First-principles data

HSE06 gives ruthenium (remark: without LO-TO splitting) a highest optical phonon frequency at Γ of 261 cm⁻¹.
Experiment gives MnSe2 (P-3m1) a saturation moment per atom of 1.3 μB (monolayer, film, approximate, MBE-grown on GaSe-seeded GaAs). HSE06 predicts that 1T-manganese diselenide has a net magnetic moment μ of 1.0 μB/atom.
PBEsol gives Cd2Zn2S3Se (Pmm2) a cell volume per atom of 23 Å³ per atom.
r2SCAN gives Ca2Al3InO8 (Pm) a heat of formation of -3.0 eV per atom.
HSE06 gives NiCu2 (I4/mmm) a lowest zone-center optical phonon frequency (negative if imaginary) of 150.1 cm⁻¹.
r2SCAN-L predicts that Pd3Hg (I4/mmm) (on the lattice of Pd3In) has a calculated band gap of 0.0 eV.
HSE06 predicts that KLiO (Cmce) (remark: without LO-TO splitting) has a highest optical phonon frequency at Γ of 669 cm⁻¹.
HISS+SOC gives Ba6MgZnO8 (R32) a lowest zone-center optical phonon frequency (negative if imaginary) of 58.55 cm⁻¹.
Experimentally, LaFeO3 (Pnma) has a volume of 12.10 Å³/atom (50 K, diffraction). r2SCAN gives lanthanum ferrite (Imma) (remark: doubtful) a cell volume per atom of 12 Å³ per atom.
HSE12 predicts that Nb2Pd (I4/mcm) has a lowest zone-center optical phonon frequency (negative if imaginary) of 69.06 cm⁻¹.
TPSSh predicts that BeHg3Te4 (I-42m) has a cell volume per atom of 32 Å³ per atom.
HSE06 predicts that FeCo2AlC (P4/mmm) (-1% biaxial strain in the (100) plane) (remark: doubtful) has a cell volume per atom of 11 Å³ per atom.
LDA gives V2Se3Te (P-6m2) (remark: doubtful: it includes the strain energy of another functional's geometry) a heat of formation of -0.5 eV per atom.
TPSSh gives gallium arsenate (Cmmm) (on the lattice of AlAsO4) a calculated band gap of 2.8 eV.
WC predicts that InGa3NAs3 (Pm) (remark: doubtful: it includes the strain energy of another functional's geometry) has a heat of formation of -0.2 eV per atom.
PBEsol predicts that NiB (Cmcm) has a N(E) within ~0.2 eV of E_F of 0.285 states/eV per atom, an avg. Fermi velocity v_F of 4.780 10⁵ m/s, a ħω_p (directional average) of 4.960 eV and a product of resistivity and electron mean free path, averaged over directions of 10.80 10⁻¹⁶ Ω m².
MACE-MPA-0 (machine-learned potential) predicts that Ca2CuZn3 (R-3m) has a G_H of 24.76 GPa, a VRH Young's modulus of 63.98 GPa, a stiffness matrix element C11 of 82.56 GPa, a stiffness matrix element C12 of 34.29 GPa, a stiffness matrix element C13 of 34.88 GPa and a stiffness matrix element C33 of 88.03 GPa.
When unstrained GeO2 (phase not stated) is measured, the static permittivity is 7.44 (in the basal plane, 298 K, infrared). r2SCAN+D3(BJ)-ATM predicts that α-PbO2-type GeO2 (Pbcn) (+3% shear strain between [010] and [100]) has a static relative permittivity of 13.
HSE06 gives SrAuGe3 (I4mm) (on the lattice of SrAuSn3) a calculated band gap of 0.0 eV.
HSE03 gives La4Al2O (I4/mmm) (remark: without LO-TO splitting) a highest optical phonon frequency at Γ of 351 cm⁻¹.
HSE06 gives Li4BaAs2 (R-3m) a calculated band gap of 1.3 eV.
PBEsol gives Eu2Cu2SiGe (P-6m2) a bulk elastic modulus of 72 GPa.
PET-OMAD-S (machine-learned potential) gives SrCaRh4Sn4 (Cmmm) (-1.5% uniaxial strain along [001]) a cell volume per atom of 21 Å³ per atom.
LDA predicts that K3Ag3P2 (R-3m) has a heat of formation of -0.4 eV per atom.